| Formula | Space group | Case | Method | Remark | Result | expt. |
|---|---|---|---|---|---|---|
| cubic Pt3Al | Pm-3m | - | DFT (PBE) | - | E_f -0.68 eV/atom | Pt3Al (P4/mbm): formation enthalpy = -280 kJ/mol (quoted from the de Boer 1988 and Pretorius 1991 compilations) |
| trigonal Zn3S2Se | P3m1 | +1.2% (0001) biaxial strain | GLLB-SC | - | calculated minimum direct band gap 2.643 eV | - |
| orthorhombic ordered In0.5Ga0.5S | I222 | - | PET-OMAD-S (machine-learned potential) | without LO-TO splitting | highest-frequency Γ mode without LO–TO splitting 351 cm-1 | - |
| IrBr3 | - | nanosheet | DFT (PBEsol) | - | calculated minimum direct band gap 1.797 eV | - |
| trigonal ordered W0.5Mo0.5Se1.5Te0.5 | P3m1 | -1.2% (0001) biaxial strain | DFT-LDA | - | calculated minimum direct band gap 0.960 eV | - |
| rhombohedral PbZn4Te5 | R3m | - | r2SCAN+rVV10+SOC | - | volume 31.0 Å3/atom | - |
| cubic VTiO3 | Pm-3m | at 4 GPa | DFT (PBEsol) | - | density of states N(E) averaged over approximately E_F ± 0.2 eV 0.750 states/eV per atom; spin polarization near E_F 98.78 %; largest atomic spin magnetic moment 2.709 μB | - |
| monoclinic ordered W0.125Mo0.875N | Cm | - | DFT (PBE) | - | volume 10.2 Å3/atom | - |